DFT results

We ran PBEsol on HgIn (R-3m) (+2.4% biaxial strain in the (0001) plane) and found that its volume is 25.1 Å³ per atom. Experimentally, unstrained HgIn (R-3m) has a volume of 24.25 Å³/atom (diffraction). We ran PBE on ordered Mg2Si0.5Ge0.5 (P4/mmm) (+3% axial strain along [100] at fixed cross-section) (remark: without LO-TO splitting) and found that its highest zone-center phonon frequency is 322 cm⁻¹. We ran PET-OMAD-S (machine-learned potential) on ordered Ga0.25Al0.75N (Pm) (uniaxial strain ε = +1.2% along [100]) and found that its energy relative to the unstrained cell is 1.411 meV/atom and its uniaxial stress, positive in tension is 3.542 GPa. When 1T-hafnium disulfide ((0001) in-plane biaxial strain of +1.6%) is calculated with PBE+D3(BJ) (remark: without LO-TO splitting), the highest zone-center phonon frequency is 324 cm⁻¹. As measured, unstrained HfS2 (1T, P-3m1) has a highest zone-centre phonon of 337.4 cm⁻¹ (single crystal, 300 K, Raman scattering). We ran PBE on TiCrN2 (P3m1) (uniaxial strain ε = +0.75% along [0001]) and found that its density of states within about 0.2 eV of the Fermi level is 0.667 states/eV per atom, its mean Fermi velocity is 3.330 10⁵ m/s, its spin polarisation near the Fermi level is -17.93 %, its largest spin moment on one atom is 2.120 μB, its energy relative to the unstrained cell is 0.206 meV/atom and its uniaxial stress, positive in tension is 0.758 GPa. We ran LDA on B2NAs (P3m1) (with the lattice vectors of B2NP) and found that its bulk modulus is 281 GPa. We ran MACE-MPA-0 (machine-learned potential) on FeBC (P-6m2) and found that its volume is 8.1 Å³ per atom. We ran PBE on zinc blende boron phosphide and found that its volume is 11.7 Å³ per atom. Measurements on it find a volume of 11.68 Å³/atom (diffraction). We ran PBEsol on SnZnSi2O6 (C2/c) (remark: doubtful) and found that its hole mass (harmonic mean over directions) is 3.423 m_e. When BaPbTi2O6 (P4/mmm) is calculated with r²SCAN, the computed band gap is 2.27 eV. We ran MACE-MPA-0 (machine-learned potential) on ordered Sr0.5Ca0.5O (P-6m2) and found that its shear modulus (Hill average) is 45.80 GPa, its Young's modulus (Hill average) is 118.3 GPa, its elastic constant C11 is 175.3 GPa, its elastic constant C12 is 76.33 GPa, its elastic constant C13 is 25.48 GPa and its elastic constant C33 is 246.1 GPa. We ran r2SCAN+D3(BJ) on ordered W0.5Mo0.5SeTe (P-6m2) and found that its mean electron effective mass is 0.64 electron masses. We ran MACE-MPA-0 (machine-learned potential) on Rb2Sr8Si3S5 (Fmm2) and found that its formation energy is -0.99 eV per atom. We ran PBEsol on RbAu5 (P6/mmm) and found that its density of states within about 0.2 eV of the Fermi level is 0.224 states/eV per atom. We ran r²SCAN on Ta5WC2N4 (Cm) and found that its density of states within about 0.4 eV of the Fermi level is 0.140 states/eV per atom. We ran LDA on Nb2VN3 (P-6m2) (at 4 GPa) and found that its density of states within about 0.2 eV of the Fermi level is 0.154 states/eV per atom. When ordered W0.75Mo0.25Se2 (P-6m2) ((0001) in-plane biaxial strain of -1%) is calculated with PBE+D3(BJ), the lattice constant a is 3.247 Å, the lattice constant c is 25.65 Å, the density is 9.069 g/cm³, the mean distance to the nearest neighbour is 2.528 Å, the shortest distance from Se to its first shell of neighbours is 2.522 Å and the longest distance from Se to its first shell of neighbours is 2.530 Å. We ran PBE+U on La4Cr2Os4O19 (I222) and found that its largest spin moment on one atom is 2.830 μB. We ran MACE-MPA-0 (machine-learned potential) on CdIn4As4Te (R3m) and found that its lowest optical phonon at the zone centre (negative if imaginary) is 22.84 cm⁻¹. We ran r²SCAN on ordered CoGe0.25Si0.75 (P21) and found that its volume is 10.9 Å³ per atom. We ran PBE on silicon carbide (P3m1) and found that its energy relative to the P63mc structure is 0.99 meV/atom. When ordered In0.5Ga0.5Sb (P3m1) is calculated with PBEsol (remark: without LO-TO splitting), the highest zone-center phonon frequency is 209 cm⁻¹. When ordered Sr0.5Ca0.5TiO3 (Fm-3m) is calculated with SCAN, the volume is 11.7 Å³ per atom. We ran PBEsol on Sr2HfRuO6 (I4/m) ((001) in-plane biaxial strain of -1%) and found that its volume is 12.6 Å³ per atom.